Calculated properties

| Compound | Symmetry | Case | Functional | Remark | Result | measured |
|---|---|---|---|---|---|---|
| Al2 As1 Ga2 Sb3 | R3m | - | r2SCAN meta-GGA | - | lattice parameter along the a axis 4.266 Å; c-axis length 41.85 Å; mass density 4.785 g cm⁻³; average nearest-neighbor distance 2.582 Å; distance from aluminum to the closest atom in its first coordination shell 2.563 Å; distance from aluminum to the furthest atom in its first coordination sphere 2.674 Å | - |
| scandium calcium hafnium oxide Sc2CaHfO6 | R-3 | at p = 3 GPa | r2SCAN meta-GGA | - | hole effective mass (harmonic mean over directions) 3.255 mₑ | - |
| C5 Hf1 Si4 | R3m | - | DFT (PBE) | - | mass density 5.043 g cm⁻³; average nearest-neighbor distance 1.926 Å; lattice parameter along the a axis 3.172 Å; c-axis length 39.77 Å; average nearest-neighbor distance at the 4-coordinate Hf site 2.116 Å | - |
| GaAl6N7 | R3m | +3% biaxial strain in the (0001) plane | r2SCAN+D3(BJ) | doubtful | electron effective mass 0.39 mₑ | - |
| sodium lanthanum zirconium oxide NaLaZr2O6 | Imm2 | - | DFT (PBEsol) | doubtful: it includes the strain energy of another functional's geometry | enthalpy of formation -3.31 eV/atom | - |
| LaSc2S4Br | P4/mmm | - | DFT (PBEsol) | - | lowest q = 0 optical phonon frequency ν_opt (minus sign if imaginary) 18.65 cm⁻¹ | - |
| Cd1 Mg4 S1 Se4 | Imm2 | - | PET-OMat-S (machine-learned potential) | - | enthalpy of formation -1.14 eV/atom | - |
| ordered Hg0.5Zn0.5S | P6_3mc | uniaxial strain ∥ [1-100]: +2.25%, transverse dimensions constant | DFT (PBE) | - | energy relative to the unstrained structure 2.759 meV/atom; uniaxial stress (tension positive) 1.800 GPa | - |
| Mo1 Re1 S1 Te3 | P3m1 | - | PBE+D3(BJ) | - | calculated bandgap 0.00 eV | - |
| molybdenum iridium germanide MoIrGe2 | P2_1 | - | rVV10 | - | DOS within ~0.2 eV of EF 0.649 states/eV per atom | - |
| intermetallic Ag3Cu3Sn2 | Pm | - | SevenNet-0 (machine-learned potential) | - | GH 14.92 GPa; E_Hill 42.43 GPa | - |
| CsAgO | I4/mmm | started as I4/mmm | DFT (PBE) | - | V/N 28.5 Å³/atom | volume = 26.96 Å³/atom (diffraction) |